crystal & space group & system & method & remark & result & experimental value \\
\hline
1T-PtS₂ & P3̄m1, #164 & [11̄00]–[0001] shear strain: +3.38% & rVV10 & without LO-TO splitting & top zone-centre optical mode 320 cm^-1 & PtS2 (P-3m1): highest zone-centre phonon = 343 cm⁻¹ (film, Raman) \\
MoPtO₄ & I4₁md, #109 & - & TASK & - & electronic density of states near the Fermi level (within about 0.4 eV) 0.529 states/eV per atom & - \\